{"compound": "ScInN₂", "space_group": "Cm", "method": "HSE06", "mean distance between the indium site and the 4 closest atoms [angstrom]": 2.161}
{"compound": "CSi₄", "space_group": "I4̄m2", "method": "r2SCAN", "V/N [Å³/atom]": 15.8}
{"compound": "KGaH2", "space_group": "Cmcm", "method": "PBEsol on HSE06 bands + spin-orbit coupling", "electron mobility averaged over all directions at room temperature [cm² V⁻¹ s⁻¹]": 198.4, "directionally averaged hole mobility at room temperature [cm² V⁻¹ s⁻¹]": 15.85}
{"compound": "WZrC₂", "space_group": "P6̄", "method": "PET-OMat-S (machine-learned potential)", "V/N [Å³/atom]": 12.4}
{"compound": "rock-salt PbSe", "space_group": "Fm-3m", "system": "-1.2% biaxial strain in the (110) plane", "method": "r2SCAN", "computed lowest direct bandgap [eV]": 0.593, "lab value": "unstrained PbSe (rocksalt, Fm-3m): smallest direct gap = 0.29 eV (300 K, direct)"}
{"compound": "InAl₂AsSb₂", "space_group": "Cm", "method": "r2SCAN", "highest Γ-point phonon frequency of the simulation cell [cm^-1]": 330.8}
{"compound": "LaN2", "space_group": "I4/mmm", "method": "LDA", "V/N [Å³/atom]": 13.7}
{"compound": "Cs3AuCl2", "space_group": "I4/mmm", "method": "PET-MAD-S 1.6+D3(BJ) (machine-learned potential)", "lowest zone-center optical phonon frequency (negative if imaginary) [cm^-1]": 21.41}
{"compound": "Ta₂Ti₃N₅", "space_group": "P6̄m2", "method": "r2SCAN+D3(BJ)-ATM", "enthalpy of formation [eV atom⁻¹]": -1.57}
{"compound": "Na₂CuPS₄", "space_group": "I4̄", "method": "SCAN+rVV10", "computed electronic band gap [eV]": 2.45}
{"compound": "TaNi₂Cu", "space_group": "I4/mmm", "method": "r2SCAN", "V/N [Å³/atom]": 12.3}
{"compound": "Cd₄SSe₂Te", "space_group": "R3m", "system": "(101̄0) plane strained biaxially by +1%", "method": "PBEsol", "strain energy per atom [meV/atom]": 1.217, "mean in-plane stress σ_∥ (positive = tensile) [GPa]": 0.683}
{"compound": "Li4Cl3Br", "space_group": "Pm-3m", "method": "r2SCAN", "length of lattice vector a [angstrom]": 5.215, "density ρ [g/cm3]": 2.506, "mean NN distance [angstrom]": 2.607, "average distance from Li to its 6 nearest neighbors [angstrom]": 2.607}
{"compound": "AlSBr", "space_group": "P3m1", "method": "rev-vdW-DF2", "enthalpy of formation [eV atom⁻¹]": -1.28}
{"compound": "YAl₂Ge₂", "space_group": "P3̄m1", "method": "SevenNet-0 (machine-learned potential)", "remark": "without LO-TO splitting", "highest Γ-point phonon frequency [cm^-1]": 252}
{"compound": "ZrPdNiSn", "space_group": "F4̄3m", "method": "PBEsol", "lowest zone-center optical phonon frequency (negative if imaginary) [cm^-1]": 83.51}
{"compound": "PtNiCuAl₃", "space_group": "P4mm", "method": "PBEsol", "remark": "without LO-TO splitting", "highest Γ-point phonon frequency [cm^-1]": 368}
{"compound": "Ba₂HfTaO₆", "space_group": "Fm3̄m", "method": "PET-OMAD-S (machine-learned potential)", "remark": "without LO-TO splitting", "highest Γ-point phonon frequency [cm^-1]": 774}
{"compound": "La3Tl3Se2STe3", "space_group": "Cm", "method": "r2SCAN", "m_h* (harmonic average over directions) [m_0]": 0.343, "highest Γ-point phonon frequency of the simulation cell [cm^-1]": 198.4, "energy relative to the composition-weighted average of LaTlSeTe and LaTlSTe in their R3m forms [meV/atom]": 0.115}
{"compound": "HfZr₂VN₄", "space_group": "P2/m", "system": "in the unit cell of HfZr₂TaN₄", "method": "r2SCAN", "mean density of states in a window of roughly ±0.2 eV centred on E_F [states/eV per atom]": 0.225, "near-E_F spin polarization [%]": -23.76, "maximum atom-resolved spin moment [μB]": 1.918}
{"compound": "CdCN2", "space_group": "I-4m2", "method": "LDA", "V/N [Å³/atom]": 15.7, "lab value": "CdCN2 (R-3m): volume = 13.10 Å³/atom (diffraction)"}
{"compound": "cubic perovskite BaNbO₃", "space_group": "Pm3̄m", "method": "r2SCAN", "density ρ [g/cm3]": 6.702, "mean NN distance [angstrom]": 2.220, "length of lattice vector a [angstrom]": 4.100, "mean distance between the niobium site and the 6 closest atoms [angstrom]": 2.050, "lab value": "a = 4.085 Å (perovskite, first of two samples, powder diffraction)"}
{"compound": "Ir4RhAl5", "space_group": "P4/m", "method": "LDA", "mean density of states in a window of roughly ±0.2 eV centred on E_F [states/eV per atom]": 0.295}
{"compound": "AlGa₂AsO₇", "space_group": "Cm", "method": "r2SCAN+D3(BJ)", "computed lowest direct bandgap [eV]": 3.952}
{"compound": "ScPt₅P", "space_group": "P4/mmm", "method": "PET-OMat-S (machine-learned potential)", "K_0 [GPa]": 201}
{"compound": "Cu2TlBSe4", "space_group": "I-4", "method": "HSE06", "enthalpy of formation [eV atom⁻¹]": -0.26}
{"compound": "LaCu₂Sn₃", "space_group": "P6/mmm", "system": "in the unit cell of LaCu₂Ga₃", "method": "MACE-MPA-0 (machine-learned potential)", "remark": "without LO-TO splitting", "highest Γ-point phonon frequency [cm^-1]": 326}
{"compound": "GaAlSTeSe", "space_group": "P1", "method": "AK13", "m_h* (harmonic average over directions) [m_0]": 0.818}
{"compound": "NiP₂", "space_group": "Pnnm", "method": "r2SCAN", "computed electronic band gap [eV]": 0.00, "lab value": "NiP2 (C2/c): band gap = 0.73 eV (optical absorption edge at room temperature)"}
{"compound": "CsTlInNbTe₄", "space_group": "I222", "method": "AM05", "remark": "doubtful", "m_h* (harmonic average over directions) [m_0]": 0.506}
{"compound": "MoSeTe", "space_group": "R3m", "system": "(0001) plane strained biaxially by +3%", "method": "rev-vdW-DF2", "computed electronic band gap [eV]": 0.39}
{"compound": "Rb2TlPO4", "space_group": "Imm2", "method": "r2SCAN", "lowest zone-center optical phonon frequency (negative if imaginary) [cm^-1]": 24.77, "average electronic part of the relative permittivity": 3.018, "polarization-averaged long-wavelength refractive index": 1.737}